DFT results

1. AgZr2 in I4/mmm, (001) surface plane, film 6.1 angstroms in thickness: DFT (PBE) mean NN distance 2.981 Å, film thickness t from the outermost nuclear positions 3.774 Å, minimum distance between any two atoms 2.981 Å
2. SrGa4 in I4/mmm, (100) surface plane, film 8.8 angstroms in thickness: rSCAN vacuum work function 3.95 eV
3. 3R-WS2 in R3m, sheet, 1 layer: DFT-LDA (remark: doubtful: it includes the strain energy of another functional's geometry) formation enthalpy -0.98 eV per atom
4. RhSb2Se8 in P-1: PET-OMAD-S (machine-learned potential) isotropic shear modulus μ (Hill approximation) 20.24 GPa, Young's modulus E in the Hill approximation 52.99 GPa, highest phonon frequency at q = 0 for the cell used in the calculation 214.7 cm⁻¹, polycrystalline Poisson's ratio ν (Hill average) 0.309, longitudinal sound speed in the polycrystalline material 3.387 km s⁻¹, aggregate shear-wave velocity V_S 1.780 km s⁻¹
5. Th8Al15Zn in R-3m: vdW-DF-cx mean density of states in a window of roughly ±0.4 eV centred on E_F 0.837 states/eV per atom
6. wurtzite ZnS in P6_3mc: revPBE+D3 average volume per atom 19.7 A^3/atom; vs measured: volume 19.81 Å³/atom (diffraction)
7. CaCdZn2O4 in Amm2: r2SCAN meta-GGA calculated band-gap energy 1.22 eV
8. Mg6SiGe2 in Immm: PBEsol+D3 formation enthalpy -0.26 eV per atom
9. Zr2CSn MAX phase, (11-20) surface plane, film 5.1 angstroms in thickness: DFT (PBE) vacuum work function 3.29 eV
10. K2PbPCl in Cmmm: DFT (PBE) average volume per atom 34.5 A^3/atom
11. Sb2Se2Te in R3m, two-dimensional structure, 3L: DFT-LDA (remark: doubtful: the gap is so narrow that the bands may be crossed or inverted) calculated band-gap energy 0.06 eV
12. PbSi4C5 in R3m: GFN1-xTB (tight binding) average volume per atom 12.3 A^3/atom
13. ordered Ta0.2Nb0.8N in I4/m, (001) surface plane, film 8.7 angstroms in thickness: DFT (PBEsol) vacuum work function 3.10 eV
14. 2H-SiC, (11-20) surface plane, 4.6 Å film with H-terminated surfaces: WC (remark: doubtful: it includes the strain energy of another functional's geometry) E_surf with the bulk solid and H2 molecules as reference states -0.037 J m-2
15. ordered Hf0.5Zr0.5Si in Pmc2_1, (010) surface plane, film 15.7 angstroms in thickness: DFT (PBEsol) vacuum work function 3.92 eV
16. MgZnCl4 in C2/m: DFT-LDA m_e* 0.43 m₀
17. Rb2AgInBr3Cl3 in Fmm2: DFT (PBEsol) volumetric mass density 4.145 g/cc, mean NN distance 2.811 Å, length of lattice vector a 10.30 Å, b-axis length 10.86 Å, c-axis length 10.60 Å, mean Br–neighbor distance (2 nearest neighbors) 2.717 Å
18. RuNiGe2 in P2_1, (100) surface plane, film 9.4 angstroms in thickness: DFT (PBEsol) mean density of states in a window of roughly ±0.2 eV centred on E_F 0.523 states/eV per atom
19. PbCdTe2 in Pmn2_1, (100) surface plane, film 9.1 angstroms in thickness: DFT (PBE) mean NN distance 2.998 Å, film thickness t from the outermost nuclear positions 7.980 Å, minimum distance between any two atoms 2.898 Å
20. diamond cubic Si, (001) surface plane, 20.4 Å film with H-terminated surfaces: DFT (PBE) electron affinity χ 3.87 eV
21. rutile (TiO2), (100) surface plane, film 9.3 angstroms in thickness: DFT (PBE) surface formation energy 0.58 J m-2; vs measured: TiO2 (rutile, P42/mnm): mean surface energy 2.2 J/m² (anhydrous surface)
22. CoFe in P-6m2, (11-20) surface, 8.6 Å film: DFT (PBE) (remark: doubtful) mean NN distance 2.354 Å, film thickness t from the outermost nuclear positions 7.201 Å, minimum distance between any two atoms 2.302 Å
23. CoTi in Pm-3m, (110) surface plane, film 16.6 angstroms in thickness: DFT (PBE) (remark: doubtful) vacuum work function 3.97 eV
24. rock-salt ZnO in Fm-3m: DFT-LDA calculated band-gap energy 0.91 eV; vs measured: ZnO (wurtzite, P63mc): band gap 3.37 eV (bulk)